Formula  Symmetry  System  Method  Remark  Result  experiment
TaScC$_{2}$  R$\bar{3}$m  +0.8% biaxial strain in the (0001) plane  PET-OMAD-S (machine-learned potential)  -  volume 11.6 A^3/atom  -
Ga$_{2}$InSc$_{3}$N$_{6}$  P3m1  -3.6% biaxial strain in the (0001) plane  PBEsol  doubtful  static dielectric constant κ 37.3  -
Al$_{2}$ScGaO$_{6}$  R3  -2.25% biaxial strain in the (0001) plane  PBEsol  -  computed minimum direct band gap 5.088 eV  -
Ru$_{4}$Ge$_{3}$Si  R3  -  PBE  doubtful: it includes the strain energy of another functional's geometry  formation energy from the elements -0.33 eV/atom  -
Ti$_{6}$ZrN$_{7}$  R$\bar{3}$m  at 5 GPa  PBE  -  dilatation ΔV/V -1.776 %  -
Na$_{2}$K$_{2}$OI$_{2}$  I4/mmm  -  PBEsol  -  volume 30.4 A^3/atom  -
Na$_{4}$SSe  Amm2  on the lattice of Ag4SSe  PW91  -  harmonic mean of the directional hole effective masses 0.621 m_0  -
Cs2CdSeSO6  R3m  external pressure of 1.5 GPa  HSE06@PBE  -  computed band gap 4.83 eV  -
SnGe$_{3}$Se$_{4}$  Cm  +4.5% shear strain between [001] and [010]  PBEsol  -  energy relative to the unstrained structure 8.437 meV per atom; stress in shear 2.789 GPa  -
CrYO$_{3}$  R$\bar{3}$c  -1.5% biaxial strain in the (0001) plane  PBE  -  maximum atom-resolved spin moment 2.612 μB; energy relative to the unstrained structure 6.405 meV per atom; average in-plane normal stress (+ tensile, − compressive) -5.976 GPa  unstrained CrYO3 (Pnma): ordered moment = 2.96 μB (for Cr, 4.2 K)
Sn$_{2}$SrAs$_{2}$  R$\bar{3}$m  +1.6% biaxial strain in the (0001) plane, other dimensions held  MACE-MPA-0 (machine-learned potential)  without LO-TO splitting  highest-frequency Γ mode without LO–TO splitting 171 cm-1  -
AlInSb$_{2}$  P3m1  -1.5% biaxial strain in the (0001) plane, other dimensions held  PET-OMAD-S (machine-learned potential)  -  energy relative to the unstrained structure 4.910 meV per atom; average in-plane normal stress (+ tensile, − compressive) -1.705 GPa  -
PtLaGe  I4$_{1}$md  -  PBEsol  doubtful: it includes the strain energy of another functional's geometry  formation energy from the elements -1.04 eV/atom  -
ZrHfSe$_{2}$Te$_{2}$  -  2D sheet, +2% uniaxial strain along a shortest lattice vector  PBE  -  in-plane strain perpendicular to the loading direction -0.426 %  -
Hg$_{4}$S$_{2}$SeTe  P3m1  -  PBEsol  -  minimum optical phonon frequency ω$_{min}$ at the Γ point (imaginary modes negative) 10.70 cm-1  -
Sb$_{2}$OS$_{2}$  -  2D sheet  PBEsol+D3  -  EA 3.52 eV  -
HfMoN2  P-6m2  at 15 GPa  PBEsol  -  computed band gap 0.00 eV  -
SnSiGe$_{2}$  P3m1  -1% biaxial strain in the (0001) plane  PBE  -  lattice constant a 4.117 Å; c 6.921 Å; mass density 4.774 g/cm3; mean nearest-neighbor separation 2.520 Å; shortest Si–neighbor distance in the first coordination shell 2.494 Å; d$_{max}$ from Si to its first coordination shell 2.629 Å  -
MoW$_{3}$Te$_{8}$  P$\bar{6}$m2  +2.4% uniaxial strain along [11-20], other dimensions held  PBE  -  computed band gap 0.81 eV  -
W3MoSe6Te2  Pm  -  PW91  doubtful: it includes the strain energy of another functional's geometry  formation energy from the elements -0.45 eV/atom  -
AlScN$_{2}$  R$\bar{3}$m  -  optB86b-vdW  doubtful: it includes the strain energy of another functional's geometry  formation energy from the elements -1.73 eV/atom  -
SnBeCTe  I2$_{1}$2$_{1}$2$_{1}$  at 1.5 GPa  PBEsol  doubtful  density of states within about 0.2 eV of the Fermi energy 0.184 states/eV per atom  -
PtMnGe  P4$_{2}$/mmc  -  MACE-MPA-0 (machine-learned potential)  without LO-TO splitting  highest-frequency Γ mode without LO–TO splitting 214 cm-1  -
Ga$_{5}$InAs$_{3}$Sb$_{3}$  Cm  -  PET-OMat-S (machine-learned potential)  -  volume 27.9 A^3/atom  -
TaRuSr$_{2}$O$_{6}$  P4/mmm  +0.8% biaxial strain in the (001) plane  r²SCAN  -  computed band gap 0.00 eV  -
HgCu$_{3}$C  Pm$\bar{3}$m  +2.4% biaxial strain in the (001) plane, other dimensions held  PBE  -  minimum optical phonon frequency ω$_{min}$ at the Γ point (imaginary modes negative) 72.58 cm-1  -
Cu$_{2}$Ni  I4/mmm  +1.6% biaxial strain in the (001) plane, other dimensions held  PBE  -  minimum optical phonon frequency ω$_{min}$ at the Γ point (imaginary modes negative) 145.7 cm-1  -
MnFeNi6  P4/mmm  -  SCAN  -  net magnetization 1.38 Bohr magnetons per atom  -
MnFe2Si  Fm-3m  -  LDA  -  density of states within about 0.2 eV of the Fermi energy 1.014 states/eV per atom; mean magnitude of the group velocity on the Fermi surface 1.351 10⁵ m/s; spin polarization near E$_{F}$ 95.14 %; maximum atom-resolved spin moment 2.274 μB  -
VSn3S8  P2/m  -2.4% uniaxial strain along [010]  PBE+D3(BJ)  -  volume 20.9 A^3/atom  -
Co$_{8}$Ba$_{3}$B$_{6}$  Fmmm  -  PBE  -  lattice constant a 5.361 Å; unit cell dimension b 9.862 Å; c 16.22 Å  -
M'-type TaYO$_{4}$  -  -  GW (G0W0 from PBE)  -  computed band gap 5.73 eV  band gap = 5.1 eV (powder, absorption edge and luminescence excitation)